SevenNet-0 (machine-learned potential) gives PdNi6Au3Sn2 (space group P-3m1) a formation energy from the elements of -0.08 eV/atom.

r2SCAN+D3(BJ) predicts that orthorhombic CuAgCdSiSe2Te2 (space group Aem2) (remark: doubtful: it includes the strain energy of another functional's geometry) has a total energy with respect to the C2-ordered phase of 6.059 meV atom⁻¹.

r2SCAN+D3(BJ) predicts that CO2 (space group Pbcn) (remark: doubtful) has a m_h* (harmonic average over directions) of 3.276 m₀.

HSE12s predicts that tetragonal AuIn2 (space group I4/mcm) has a density of electronic states g(E) within roughly 0.2 eV on either side of the Fermi level of 0.304 states/eV per atom.

rev-vdW-DF2 predicts that tetragonal CaLaCo4Ge4 (space group P4/mmm) (remark: doubtful: it includes the strain energy of another functional's geometry) has a formation energy from the elements of -0.55 eV/atom.

DSH gives wurtzite CdTe (space group P63mc) a calculated lowest direct band-gap energy E_dir of 1.696 eV. In the lab, CdTe (P63mc) shows a band gap of 1.47 eV (film, UV-Vis absorption).

r2SCAN gives tetragonal LaAu4Ga3 (space group P4/mmm) an a-axis length of 4.497 Å, a c lattice constant of 7.961 Å, a mass density of 11.71 g/cc and a mean distance to the closest neighbouring atom of 2.675 Å.

optPBE-vdW predicts that trigonal ZnSbAs (space group P3m1) (biaxially strained by -3% in the (0001) plane) has a density of electronic states g(E) within roughly 0.2 eV on either side of the Fermi level of 0.370 states/eV per atom, an average band velocity magnitude at E_F of 9.283 10⁵ m/s, a strain-induced change in total energy of 11.88 meV atom⁻¹ and a mean in-plane stress (negative in compression) of -2.836 GPa.

r2SCAN predicts that Mn4GaPb3 (space group R3) has a density of electronic states g(E) within roughly 0.2 eV on either side of the Fermi level of 0.539 states/eV per atom, an electron spin polarization in an energy window around E_F of -26.63 % and a maximum local spin moment of 4.021 μB.

r2SCAN gives monoclinic Ni3Ag2PtCu9 (space group Cm) (remark: doubtful) a cell volume per atom of 12.5 Å^3/atom.

HSE06 gives tetragonal Lu3O4At (space group P4/mmm) a calculated lowest direct band-gap energy E_dir of 2.659 eV.

r2SCAN+D4 gives orthorhombic In3GaP2Bi2 (space group Amm2) (with the lattice vectors of In3GaP2Sb2) a density of electronic states g(E) within roughly 0.2 eV on either side of the Fermi level of 0.042 states/eV per atom.

PBEsol predicts that tetragonal ThCr2Ge2 (space group I4/mmm) (pressurized to 5 GPa) has a cell volume per atom of 17.1 Å^3/atom.

r2SCAN+rVV10 gives tetragonal BaYRe4P4 (space group P4/mmm) (pressurized to 3 GPa) a calculated bandgap energy of 0.00 eV.

PET-OMat-S (machine-learned potential) predicts that Zr2CuAs2 (space group P63/mmc) has a cell volume per atom of 18.2 Å^3/atom.

r2SCAN predicts that monoclinic HgScAlSe2Te2 (space group C2) has a calculated lowest direct band-gap energy E_dir of 1.505 eV.

rVV10 predicts that orthorhombic PtHg4Cu3 (space group Pmmm) has a density of electronic states g(E) within roughly 0.2 eV on either side of the Fermi level of 0.295 states/eV per atom.

r2SCAN gives monoclinic La5LuAs6 (space group C2/m) a cell volume per atom of 28.6 Å^3/atom.

vdW-DF2 predicts that cubic TiTa4Mo (space group F-43m) has a lowest ω_opt(Γ) (< 0 if imaginary) of 49.90 cm^-1.

r2SCAN gives monoclinic Na2ScBiSe2S2 (space group P2/m) (biaxially strained by +1% in the (001) plane) a calculated bandgap energy of 1.96 eV.

PET-OMat-S (machine-learned potential) predicts that trigonal CsTlZn2P2 (space group P-3m1) has a lowest ω_opt(Γ) (< 0 if imaginary) of 25.06 cm^-1.

PBEsol predicts that monoclinic Sr2MgAl3 (space group Cm) has a formation energy from the elements of -0.20 eV/atom.

PET-OMAD-S+D3(BJ) (machine-learned potential) predicts that trigonal Hf2Sn2S7Se (space group P3m1) has a lowest ω_opt(Γ) (< 0 if imaginary) of 22.59 cm^-1.

HSEsol predicts that monoclinic C8H2F4S4 (space group C2/m) (pressurized to 4.5 GPa) has a calculated bandgap energy of 2.67 eV.